First-principles data

Compound & Space group & measured & Method & Remark & Volume per atom [Å³ per atom] \\
\hline
C$_{22}$H$_{12}$N$_2$O$_2$S & P$\bar{1}$, triclinic & volume = 10.21 Å³/atom (173 K, diffraction) & SevenNet-l3i5+D3(BJ) (machine-learned potential) & doubtful: it relaxed to a cell whose proportions differ from the given one's by over 8% & 9.2 \\
Sr$_3$HfFeRuO$_9$ & P3m1, trigonal & - & r2SCAN meta-GGA & doubtful & 12.1 \\